formula  space group  functional  remark  result  measured
Sn2TeSe2  Immm  r²SCAN+rVV10  -  interband ε2 (0.5 eV) 21; interband ε2 (0.75 eV) 8.1; interband ε2 (1 eV) 6.6; interband ε2 (1.25 eV) 17; interband ε2 (1.5 eV) 12; interband ε2 (2 eV) 17  -
Fe2Co3Ge  P-3m1  r2SCAN meta-GGA  -  colour CIELAB (L*) 79; colour CIELAB (a*) 2; colour CIELAB (b*) 2; colour CIELAB (C*) 3  -
SrZrPt2Ga2  P-3m1  r2SCAN meta-GGA  -  permittivity at 633 nm (ε1) 5.3; permittivity at 633 nm (ε2) 8.4  -
CuAu-type MgIn  -  r2SCAN meta-GGA  -  volume 22.7 Å³ per atom  volume = 23.03 Å³/atom (diffraction)
Sc2HfZn3  P-3m1  r2SCAN meta-GGA  -  states at the Fermi level 0.69 per eV per atom  -
VPt6Al  P4/mmm  r2SCAN meta-GGA  -  largest spin moment within a sphere 1.39 μB  -
TbCdCr2O8  I-4m2  r²SCAN+U  4f levels left out  net moment without 4f moments 1 μB per formula unit; magnetisation without 4f moments 0.073 T; spin polarisation at Fermi level percent without 4f moments 100  -
Sc2Ni6B  R-3m  r2SCAN meta-GGA  -  field gradient Vzz (Sc) -0.55 ×10²¹ V/m²; field gradient's asymmetry (Sc) 0.00; quadrupole coupling size (Sc) 2.93 MHz; highest NQR line (Sc) 0.628 MHz; field gradient Vzz (Ni) 1.63 ×10²¹ V/m²; field gradient's asymmetry (Ni) 0.60  -